crystal; symmetry; system; theory; remark; result; observed
La5LuIn2N2; I4/mmm; -; SCAN+rVV10; -; volume 25.5 Å³ per atom; -
cubic Ti3Cu; Pm-3n; -; N12; -; "density of states within about 0.2 eV of the Fermi level 1.383 states/eV per atom; shear modulus (Hill average) 46.95 GPa; Young's modulus (Hill average) 124.7 GPa; elastic constant C11 205.8 GPa; elastic constant C12 77.87 GPa; elastic constant C44 38.10 GPa"; -
rutile RuO2; -; biaxial ε∥ = +1%, (110) plane; HISS; -; calculated band gap 0.00 eV; unstrained RuO2 (P42/mnm): band gap = 0 eV (a metal, no gap)
tetragonal Ag5Al; P4/mmm; under 1.5 GPa pressure; DFT (PBEsol); -; lowest optical phonon at the zone centre (negative if imaginary) 60.03 cm⁻¹; -
tetragonal Ta3In; P4/mmm; -; vdW-DF3-opt1; -; volume 18.5 Å³ per atom; -
hexagonal LiBeAs; P6_3/mmc; -; HSE06 hybrid DFT; -; calculated smallest direct gap 2.514 eV; -
monoclinic ZrSeTe; C2/m; +1.6% [100] uniaxial strain; r²SCAN+rVV10; -; "longest distance from Se to its first shell of neighbours 2.690 Å; mean transverse strain -0.295 %"; -
NbRh2Pt; P4/mmm; -; DFT (PBEsol); -; "resistivity times mean free path, ρλ (mean over directions) 9.968 10⁻¹⁶ Ω m²; resistivity times mean free path, ρλ (in the basal plane) 9.498 10⁻¹⁶ Ω m²; resistivity times mean free path, ρλ (along c) 11.06 10⁻¹⁶ Ω m²; Poisson's ratio (Hill average) 0.272; longitudinal speed of sound in a polycrystal 5.900 km/s; transverse speed of sound in a polycrystal 3.301 km/s"; -
orthorhombic Pb2CdS3; Cmcm; -; HSE06 hybrid DFT; -; energy of formation -0.58 eV per atom; -
tetragonal Nb3IrNi2; P4/mmm; at the lattice parameters of Nb3IrPt2; PET-OMat-S (machine-learned potential); without LO-TO splitting; top optical phonon 167 cm⁻¹; -
orthorhombic LaScPt2; Amm2; -; BEEF-vdW; -; energy of formation -1.10 eV per atom; -
Ta5TiN6; Imm2; -; DFT (PBEsol); -; "density of states within about 0.4 eV of the Fermi level 0.132 states/eV per atom; shear modulus (Hill average) 191.0 GPa; Young's modulus (Hill average) 478.1 GPa; Poisson's ratio (Hill average) 0.252; longitudinal speed of sound in a polycrystal 6.669 km/s; transverse speed of sound in a polycrystal 3.841 km/s"; -